DFT results

formula & space group & system & experiment & functional & remark & result \\
\hline
SiSn & Pm-3m & - & - & r²SCAN+rVV10 & - & average volume per atom 21 Å³/atom \\
AgAuO & #67 & +2.4% uniaxial strain along [100], other dimensions held & - & DFT-PBEsol & - & electron effective mass 0.45 m_0 \\
TaNbO$_5$ & #63 & at 4 GPa & - & SevenNet-0 (machine-learned potential) & - & average volume per atom 19 Å³/atom \\
CrZn$_2$Te$_3$ & #44 & - & - & MACE-MPA-0 (machine-learned potential) & - & average volume per atom 31 Å³/atom \\
beta-tridymite silica & - & +2.4% biaxial strain in the (0001) plane, other dimensions held & unstrained SiO2 (quartz, P3121): band gap 9.0 eV (approximate) & PBE0@PBE & - & calculated band-gap energy 7.7 eV \\
Ba6Y2Fe4O15 & C2 & - & - & PBE+U & - & maximum atom-resolved spin moment 4.170 Bohr magnetons \\
ordered Ge$_{0.5}$Si$_{0.5}$O$_2$ & #65 & +1.6% uniaxial strain along [100] & - & DFT-PBEsol & - & average volume per atom 9 Å³/atom \\
Pb$_4$SnSe$_5$ & #139 & -3% biaxial strain in the (001) plane & - & GFN1-xTB (tight binding) & - & average volume per atom 24 Å³/atom \\
InAl3N4 & P3m1 & - & - & DFT-PBEsol & - & electron effective mass 0.28 m_0 \\
Al$_2$AsPO$_8$ & #16 & - & - & PBE+D3(BJ) & - & electron effective mass 0.67 m_0 \\
AgCrO2 & C2/m & -2% biaxial strain in the (100) plane & - & MACE-MPA-0 (machine-learned potential) & doubtful & strain energy E$_s$ 8.516 meV per atom; avg. in-plane stress (+ = tension) -5.277 GPa \\
Ba$_2$BiTaO$_6$ & #25 & - & Ba2BiTaO6 (R-3): band gap 3.2 eV (film, 40 nm, optical absorption) & TPSS & - & calculated E$_g$ (direct) 2.408 eV \\
YLiOSe & #156 & on the lattice of YLiOTe & - & DFT-PBE & - & softest optical mode frequency at q = 0 (negative if unstable) 55.84 1/cm \\
MgGeSb2 & Pna21 & +0.5% biaxial strain in the (001) plane & - & DFT-PBE & - & electron effective mass 0.04 m_0 \\
ordered Sn$_{0.25}$Si$_{0.75}$ & #10 & - & - & DFT-r2SCAN & - & average volume per atom 23 Å³/atom \\
Ga5Al2PAs6 & R3m & - & - & SevenNet-0 (machine-learned potential) & - & average volume per atom 23 Å³/atom \\
zirconium silicon sulfide (ZrSiS) & #129 & at 6 GPa & - & CHGNet 0.3.0 (machine-learned potential) & - & softest optical mode frequency at q = 0 (negative if unstable) 95.82 1/cm \\
disilicon dinitride oxide (Si$_2$N$_2$O) & #36 & - & - & PBE+D3(BJ) & - & calculated E$_g$ (direct) 5.054 eV \\
ilmenite-type ZnGeO3 & R-3 & at 4.5 GPa & - & DFT-PBEsol & - & m$_h$* (harmonic average over directions) 2.066 m_0 \\
B2 rhodium aluminide & #221 & - & - & MACE-MPA-0 (machine-learned potential) & - & G$_{VRH}$ 103.8 GPa; polycrystalline Young's modulus (Hill) 266.2 GPa; c$_{11}$ 318.8 GPa; c$_{12}$ 146.2 GPa; c$_{44}$ 117.4 GPa; Poisson's ratio (Hill) 0.282 \\
ordered Hf$_{0.6}$Zr$_{0.4}$S$_2$ & #12 & - & - & HSE06@PBE & - & calculated band-gap energy 1.7 eV \\
ZrSn4S10 & P-3m1 & -1.6% biaxial strain in the (0001) plane & - & PBE+D3(BJ) & - & average volume per atom 22 Å³/atom \\
Bi$_2$SeTe$_2$ & - & freestanding sheet, +2% uniaxial strain in its plane, at right angles to a shortest lattice vector & - & DFT-PBE & doubtful & E$_{vac}$ − E$_{VBM}$ 5.9 eV \\
CoFe & #25 & -3% biaxial strain in the (001) plane, other dimensions held & unstrained CoFe (Pm-3m): ordered moment 2.8 μB (for Fe, ordered alloy, approximate, neutron diffraction and magnetization) & DFT-PBEsol & - & spin polarisation near the Fermi level -51.96 %; maximum atom-resolved spin moment 2.515 Bohr magnetons; avg. in-plane stress (+ = tension) -18.84 GPa \\
SnSSe & P-6m2 & on the lattice of WSSe & - & PBE+D3(BJ) & - & avg. NN distance r$_{NN}$ 2.697 Å; average Sn-site bond length (6 nearest neighbors) 2.697 Å \\
Sn2SSe & Pmm2 & -1% uniaxial strain along [010] & - & DFT-PBE & - & average volume per atom 27 Å³/atom \\
wurtzite cadmium selenide & - & - & volume 28.05 Å³/atom (diffraction) & DFT (LDA) & - & average volume per atom 27 Å³/atom \\
Ba$_2$ZrPbO$_6$ & #123 & - & - & AM05 & - & calculated E$_g$ (direct) 1.749 eV \\
ZrTiSn2 & Pmn21 & -0.75% biaxial strain in the (010) plane & - & DFT-PBEsol & - & mean density of states in a window of roughly ±0.2 eV centred on E$_F$ 0.383 states/eV per atom; strain energy E$_s$ 0.860 meV per atom; avg. in-plane stress (+ = tension) -0.890 GPa \\
Sn2CGe & Cm & - & - & optB88-vdW & - & mean density of states in a window of roughly ±0.4 eV centred on E$_F$ 0.106 states/eV per atom \\
Mg2CdZnTe4 & R3m & - & - & DFT-PBE & - & average volume per atom 34 Å³/atom \\
CoCd$_5$O$_6$ & #156 & - & - & DFT-PBE & - & average volume per atom 16 Å³/atom \\